[r²SCAN] Ca2In in Pnma, -1% biaxial strain in the (001) plane: lattice parameter a = 7.179 Å, b lattice parameter = 5.316 Å, cell parameter along the c axis = 9.992 Å, volumetric mass density = 3.396 g/cm^3, ⟨d_NN⟩ = 3.275 Å, d_min(Ca–first shell) = 3.231 Å [expt.: Ca2In (Pnma): a = 7.275, b = 5.371, c = 9.99 Å (diffraction, on the paper's own axes)]